## GeS (germanium monosulfide), nanosheet, biaxial strain ε_∥ = +2.4%
PBEsol results
hole effective mass (harmonic mean over directions): 0.271 m₀
strain energy: 8.052 meV atom⁻¹
mean in-plane stress (σ_xx + σ_yy)/2 (negative in compression): 1.423 N/m

## ordered Hg0.5Cd0.5S0.5Te0.5 (space group P3m1)
Stillinger-Weber (force field) results
second-order elastic constant C44: 19.69 GPa
ν (Hill average): 0.322
longitudinal acoustic velocity (polycrystalline average): 3.416 km s⁻¹
transverse wave speed c_T in a polycrystalline solid: 1.751 km s⁻¹
Debye characteristic temperature from elastic data: 189.8 K

## ordered PtSi0.5Ge1.5 (space group Cm), using the Sn2SiGe3 cell parameters
PBEsol results
DOS near E_F (about ±0.2 eV): 0.540 states/eV per atom

## SnSi3 (space group Fmm2), on the lattice of GeSi3
PET-OMat-S (machine-learned potential) results
bulk elastic modulus: 105 GPa

## Fe2PtNi9 (space group Cmmm), uniaxially strained by -1.6% along [100]
PBEsol results
computed band gap: 0.00 eV

## gamma-TiCu (space group P4/nmm)
EAM (force field) results
volume: 14.8 A^3/atom
observed: volume = 14.22 Å³/atom (diffraction)

## Ba2In2O5 (space group Ima2), -0.75% uniaxial strain along [100]
PBEsol results
a: 16.49 Å
cell parameter along the b axis: 6.155 Å
unit cell dimension c: 5.973 Å
crystal density: 6.403 g/cm³
average nearest-neighbour interatomic distance: 2.210 Å
minimum first-shell distance around O: 2.038 Å
observed: Ba2In2O5 (Ima2): a = 16.754, b = 6.105, c = 5.973 Å (diffraction, on the paper's own axes)

## MnCr2O4 (manganese chromite) (space group I41md), +3% (100) biaxial strain, out-of-plane dimension fixed
PET-OMat-S (machine-learned potential) results
remark: doubtful
strain energy: 22.90 meV atom⁻¹
average in-plane stress (σ_xx + σ_yy)/2 (tensile > 0): 9.998 GPa

## SnGeSeTe, sheet, -0.8% uniaxial strain along a shortest lattice vector
HSE06@PBE results
remark: doubtful
conduction band minimum below the vacuum level: 3.21 eV

## MgCd2Zn3Se6 (space group P31m), uniaxially strained by -1.2% along [1-100]
LDA results
unit cell dimension c: 6.745 Å
crystal density: 5.337 g/cm³
average nearest-neighbour interatomic distance: 2.451 Å
minimum first-shell distance around Cd: 2.565 Å
longest Cd bond length in the first coordination shell: 2.594 Å
mean transverse strain ε_trans: 0.385 %

## B2NP (space group R3m)
PBEsol results
remark: doubtful: it includes the strain energy of another functional's geometry
ΔH_f: -0.35 eV per atom

## VSn2PtS8, nanosheet, biaxial strain ε_∥ = +1.6%
LDA results
WF: 6.12 eV

## ordered AgGa0.5Al0.5O2 (space group P-3m1)
PBEsol results
remark: without LO-TO splitting
highest phonon wavenumber at q = 0 (without LO–TO splitting): 722 1/cm

## Mn2FePtNi12 (space group Pmmm), under biaxial strain of +2% in the (010) plane
PBEsol results
DOS near E_F (about ±0.4 eV): 1.135 states/eV per atom
spin polarisation of the electronic states near the Fermi level: -28.92 %
highest spin magnetic moment among all atomic sites: 3.289 μB
strain energy: 6.132 meV atom⁻¹
average in-plane stress (σ_xx + σ_yy)/2 (tensile > 0): 4.279 GPa

## AlB2-type hafnium diboride (space group P6/mmm), uniaxially strained by -1.5% along [0001]
PBEsol results
remark: without LO-TO splitting
highest phonon wavenumber at q = 0 (without LO–TO splitting): 809 1/cm

## WBiI (space group P-6m2)
LDA results
remark: doubtful: it includes the strain energy of another functional's geometry
ΔH_f: 0.51 eV per atom